Computed values

Formula, Space group, Case, Functional, Remark, Result, observed
ordered GaTe0.5Se0.5, P3m1, "2D sheet, 3L", r²SCAN, doubtful, valence band maximum below the vacuum level 5.67 eV, -
monoclinic ZrO2, P21/c, "(001) surface, 8.0 Å film", GGA-PBE, "doubtful: the cells may differ in a second way, such as a distortion that only some of them made, so their differences needn't come from the stated change", calculated E_g 3.94 eV, bulk ZrO2 (P21/c): band gap = 5.5 eV
BaFe2P2O8, P-1, -, GGA-PBE, -, lattice parameter a 4.834 Å; lattice parameter b 4.843 Å; c lattice constant 8.461 Å; theoretical density 4.401 g/cm^3; mean nearest-neighbor separation 1.736 Å; min. internuclear distance 1.532 Å, -
ordered Mg0.5Zn0.5O, R3m, "(11-20)-oriented surface, t_film = 4.8 Å", LDA, -, calculated minimum direct energy gap 2.011 eV, "Mg0.5Zn0.5O (alloy, P63mc): band gap = 4.5 eV (film)"
HfSnS4, P2/m, "2D sheet, layer count 1", rev-vdW-DF2, -, electron affinity 6.45 eV, -
Ga2AsCl, Pmn21, "(100) surface, 4.0 Å film", GGA-PBEsol, -, electron affinity 4.10 eV, -
Tl2O, -, "neutral missing Tl atom in a sheet, simulation box of 36 atoms", HSE06, doubtful, work function φ 5.04 eV, -
YPtSb, F-43m, "(110) surface, 11.5 Å film", PET-MAD-S 1.6 (machine-learned potential), -, surface energy 1.20 J m-2, -
ScTaPd6, P4/mmm, "Cd substituting for Sc, 1 in 4", GGA-PBEsol, -, density of states within about 0.4 eV of the Fermi energy 0.141 states/eV per atom, -
rhombohedral Bi, -, -, r²SCAN, -, mean atomic volume 36.7 Å³/atom, volume = 35.38 Å³/atom (diffraction)
SnSi4C5, R3m, "Sb substituting for Si (site 2 of 4), 1 in 12", r²SCAN, doubtful, total spin moment m_s of the cell 0.313 Bohr magnetons; maximum atom-resolved spin moment 0.034 Bohr magnetons, -
YB2, -, "film with its surfaces parallel to the (11-20) planes, slab thickness of about 10 Å", r²SCAN, -, density of states within about 0.2 eV of the Fermi energy 0.465 states/eV per atom, -
Ge3N4, P31c, "neutral N vacancy (site 4 of 4), 28-atom cell", PBE+D3(BJ), "doubtful: the moment doesn't fit the electron count, so bands are partly filled on this k-mesh", total spin moment m_s of the cell 0.556 Bohr magnetons; maximum atom-resolved spin moment 0.122 Bohr magnetons, -
wurtzite BP, P63mc, "(10-10) surface, 8.3 Å film", HSE06, -, calculated E_g 1.44 eV, bulk BP (F-43m): band gap = 2.0 eV (298 K)
ordered InP0.5As0.5, P-4m2, "neutral antisite In on the P sublattice, 32-atom supercell, elemental reference states", revPBE+D3(BJ), doubtful: it includes the strain energy of another functional's geometry, ΔE_f 2.29 eV, -
ScAl5N6, P31m, -, GGA-PBE, -, incompressibility 182 GPa, -
6H-ZnS, P63mc, "(10-10)-oriented surface, t_film = 4.4 Å", HSE06@PBE, -, calculated E_g 1.75 eV, "bulk ZnS (6H, P63mc): band gap = 3.84 eV"
ZnInAl3, P-1, -, GGA-PBEsol, -, ΔH_f 0.11 eV per atom, -
TiSnSe4, C2/m, "2D sheet, 3L", LDA, -, work function φ 6.00 eV, -
SiGe5N8, Pm, "Sb substituting for Ge (site 3 of 5), 1 in 10", GGA-PBEsol, -, ΔE_sub 3.75 eV, -
LaRu2Si2, I4/mmm, "neutral missing Ru atom, simulation box of 25 atoms", GGA-PBE, -, average outward movement of the atoms coordinating the defect site -0.103 Å; largest host-atom relaxation distance 0.120 Å, -
SrH2, -, "film with its surfaces parallel to the (111) planes, thickness ≈ 10 Å, Cl substituted for the outermost H", r²SCAN, -, calculated minimum direct energy gap 3.747 eV, -
HfPtSe3Te, Pm, "2D sheet, layer count 1", PET-MAD-S 1.6 (machine-learned potential), doubtful: it includes the strain energy of another functional's geometry, ΔH_f -0.82 eV per atom, -
ordered AlP0.75As0.25, Cm, "(010)-oriented surface, t_film = 3.9 Å", PBE+D3(BJ), doubtful: it includes the strain energy of another functional's geometry, surface energy 0.96 J m-2, -